Computed values

formula, space group, system, method, remark, result, measured
MgCdZn8O10, P3m1, -, PBEsol, -, bulk modulus 138 GPa, -
cotunnite-type calcium dihydride, -, under +2.25% shear between [001] and [100], PET-OMAD-S (machine-learned potential), -, energy relative to the unstrained cell 0.630 meV/atom; shear stress 0.782 GPa, -
Be, P63/mmc, at 12 GPa, RPBE, -, density of states within about 0.2 eV of the Fermi level 0.046 states/eV per atom, -
CsHgSbSe3, Cmc21, +2% biaxial strain in the (100) plane, WC, -, computed band gap 0.9 eV, "unstrained CsHgSbSe3 (Cmcm): band gap 1.6 eV (powder, diffuse reflectance)"
SnSi3O8, P3, "+3% biaxial strain in the (0001) plane, other dimensions held", PBEsol, -, mean distance to the nearest neighbour 1.650 Å; shortest distance from O to its first shell of neighbours 1.617 Å; longest distance from O to its first shell of neighbours 1.634 Å, -
ZrPtS2Se2, -, sheet, PBE, -, computed band gap 0.6 eV, -
Fe2CoPt, Pmm2, "+1.6% biaxial strain parallel to (001), zero out-of-plane strain", EAM (force field), doubtful: it relaxed to a cell whose proportions differ from the given one's by over 8%, "energy relative to the unstrained cell 8.662 meV/atom; mean in-plane stress, positive in tension 7.087 GPa", -
ordered Hf0.25Zr0.75O2, Immm, -, PBEsol, doubtful: it includes the strain energy of another functional's geometry, formation energy -3.5 eV per atom, -